ScAl3GeO8 (Cm, #8)
functional: r²SCAN
ΔEf: -3.0 eV atom⁻¹

YPdAs (F-43m)
functional: LDA
ΔEf: -1.1 eV atom⁻¹

Pb5Si3 (Amm2, #38)
functional: N12
ΔEf: 0.5 eV atom⁻¹

full-Heusler MnNi2Al
functional: TM
ΔEf: -0.4 eV atom⁻¹
experiment: MnNi2Al (alloy, Pm-3m): formation enthalpy -128 kJ/mol (high-temperature direct reaction calorimetry)

CaN6 (P21/m, #11)
functional: PBEsol
remark: doubtful: two programs disagree under PBEsol
ΔEf: -0.2 eV atom⁻¹
experiment: CaN6 (Fddd): formation enthalpy 3.5 kcal/mol (298 K)

CaH2 (Fm-3m)
functional: PET-OMAD-S (machine-learned potential)
ΔEf: -0.6 eV atom⁻¹
experiment: CaH2 (Pnma): formation enthalpy -182 kJ/mol (298 K)

MgSc2SnO6 (R3, #146)
functional: r2SCAN+D3(BJ)-ATM
remark: doubtful: it includes the strain energy of another functional's geometry
ΔEf: -3.1 eV atom⁻¹

Ag2CdGeTe4 (I-42m, #121)
functional: LDA
ΔEf: 0.0 eV atom⁻¹

CaIn2TiO6 (R3, #146)
functional: rev-vdW-DF2
remark: doubtful: it includes the strain energy of another functional's geometry
ΔEf: -2.5 eV atom⁻¹

VFe2 (I4/mmm, #139)
functional: MACE-MPA-0 (machine-learned potential)
ΔEf: -0.1 eV atom⁻¹

ordered Zn0.25Hg0.75Se (I-42m, #121)
functional: PBEsol
ΔEf: -0.3 eV atom⁻¹

Ru2Co2Ni (P2/m, #10)
functional: MACE-MPA-0 (machine-learned potential)
ΔEf: 0.2 eV atom⁻¹